First-principles data

* tetragonal InPd$_6$Te (P4/mmm, no. 123), +2% [110] uniaxial strain: r2SCAN meta-GGA cell volume per atom 16.4 Å^3/atom
* orthorhombic Sc$_2$MnTeO$_8$ (Cmmm, no. 65), spins antiparallel between neighbouring (010) planes: r2SCAN meta-GGA optical absorption threshold at 10 per micron 2.989 eV, optical reflectivity at a wavelength of 589 nm 19.61 %, index of refraction at 589 nm 2.581, k (589 nm) 0.139, index of refraction at 193 nm 2.167, k (193 nm) 1.148
* Ta6PdPt (Pm-3): MACE-MPA-0 (machine-learned potential) cell volume per atom 17.1 Å^3/atom
* tetragonal ErTi$_2$Ga$_4$ (I4/mmm, no. 139), (001)-plane biaxial strain: +0.5%: DFT (PBEsol) (remark: doubtful: the cell may not be fully relaxed) unit-cell edge length c 5.319 Å, minimum first-shell coordination distance d$_{min}$ of Er 2.880 Å, distance from Er to its farthest first-shell neighbor 2.880 Å, perpendicular strain ε$_⊥$ along the (001) normal -0.871 % [experiment: unstrained ErTi2Ga4 (I4/mmm): a = 6.706, c = 5.47 Å (diffraction)]
* W2NbS4Te2 (P3m1): rev-vdW-DF2 density of states N(E) averaged over approximately E$_F$ ± 0.2 eV 0.387 states/eV per atom
* rhombohedral BaB$_2$PbO$_6$ (R-3, no. 148): r2SCAN meta-GGA calculated smallest direct gap 2.967 eV
* In3Te4 (R-3m), +0.8% uniaxial strain along [1-100]: rVV10 cell volume per atom 32.5 Å^3/atom
* wadsleyite (Mg2SiO4) (Imma), at 10 GPa: DFT (PBEsol) optical absorption threshold at 10 per micron 6.615 eV, optical reflectivity at a wavelength of 589 nm 7.673 %, index of refraction at 589 nm 1.766, k (589 nm) 0.000, index of refraction at 193 nm 2.044, k (193 nm) 0.133 [experiment: Mg2SiO4 (β, Imma) at ambient pressure: refractive index = 1.702 (polycrystal, at 589 nm, mean index, very fine-grained pseudo-isotropic sample)]
* orthorhombic Fe$_5$Pt$_6$Co (Cmmm, no. 65): r2SCAN meta-GGA density of states N(E) averaged over approximately E$_F$ ± 0.4 eV 0.530 states/eV per atom, degree of spin polarisation around E$_F$ -49.27 %, largest local magnetic moment (spin contribution) 3.351 μ_B
* trigonal In$_2$Se (P-3m1, no. 164): LDA (VWN) density of states N(E) averaged over approximately E$_F$ ± 0.2 eV 0.306 states/eV per atom
* cubic MgZr$_3$C (Pm-3m, no. 221): DFT (PBEsol) min. optical phonon freq. at Γ (imag. as negative) 173.6 cm^-1
* triclinic C$_{32}$H$_{22}$CuN$_8$O$_4$S$_4$ (P1, no. 1): LDA+U net spin moment 0.01 μB per atom
* monoclinic YSc$_2$GaN$_4$ (Cm, no. 8), lattice fixed to that of YSc$_2$InN$_4$: HSE06 hybrid DFT calculated smallest direct gap 2.487 eV
* trigonal SrCu$_2$GeS$_4$ (P3$_2$21, no. 154), ε = +4.5% along [11-20], all other strain components zero: DFT (PBEsol) elastic strain energy 11.53 meV per atom, uniaxial stress (+ tensile, − compressive) 4.313 GPa
* rhombohedral ordered Na$_{0.5}$Li$_{0.5}$CaBr$_3$ (R3, no. 146): r2SCAN meta-GGA reciprocal of the direction-averaged inverse hole effective mass 1.121 mₑ
* In2Al4N3As3 (P3m1): rSCAN density of states N(E) averaged over approximately E$_F$ ± 0.4 eV 0.070 states/eV per atom